Calculated properties

We ran r2SCAN on Fe2 K2 O7 Zn4 (P4_2/mnm, #136) and found that its total magnetic moment per atom is 0.00 μB/atom.
We ran PET-OMat-S (machine-learned potential) on Hf2 N3 Nb2 (R3m, #160) and found that its elastic stiffness constant C44 is 81.13 GPa, its Poisson's ratio (Hill) is 0.312, its polycrystalline longitudinal sound velocity is 5.691 km s⁻¹, its aggregate shear-wave velocity VS is 2.975 km s⁻¹ and its elastic-constant Debye temperature TD is 423.1 K.
We ran LDA on a freestanding sheet of Fe1 P1 Te3 (+1% in-plane uniaxial strain perpendicular to the shortest lattice vector) and found that its strain energy Es is 0.786 meV per atom, its uniaxial membrane stress (negative in compression) is 0.670 N/m and its density of states N(E) averaged over approximately EF ± 0.2 eV is 0.479 states/eV per atom.
When Ga5AlN6 (P3m1) is calculated with PBEsol+D3, the calculated Eg^dir is 2.022 eV.
We ran PBEsol on ordered In0.25Al0.75 (Cmmm, #65) and found that its aggregate shear-wave velocity VS is 1.980 km s⁻¹ and its elastic-constant Debye temperature TD is 250.8 K.
Experiment gives LaH2 (Fm-3m) a volume of 15.09 Å³/atom (diffraction). We ran r2SCAN on fluorite-type LaH2 (Fm-3m) and found that its average volume per atom is 15.1 Å3/atom.
We ran r²SCAN+rVV10 on a freestanding sheet of S3 Se1 Ta1 W1 (+2% in-plane uniaxial strain perpendicular to the shortest lattice vector) and found that its density of states N(E) averaged over approximately EF ± 0.2 eV is 0.431 states/eV per atom.
When Cu2 Mg1 O4 Si1 (P-3m1, #164) is calculated with PBEsol (remark: doubtful), the density of states N(E) averaged over approximately EF ± 0.2 eV is 0.301 states/eV per atom.
We ran PBEsol on Au1 Zn3 (Pm-3m, #221) and found that its Fermi-surface average of vF is 12.96 10⁵ m/s.
We ran PBEsol on Co3 Ga1 Ge1 Mn3 (P4mm, #99) and found that its total magnetic moment per atom is 1.18 μB/atom.
We ran LDA on As1 Br1 Hg2 (R3m, #160) (fixed Hg2AsCl cell) and found that its density of states N(E) averaged over approximately EF ± 0.2 eV is 0.140 states/eV per atom.
We ran HSE06@PBE on Be2 C1 (Fm-3m, #225) (+1.5% uniaxial strain parallel to [110]) and found that its calculated Eg^dir is 4.876 eV.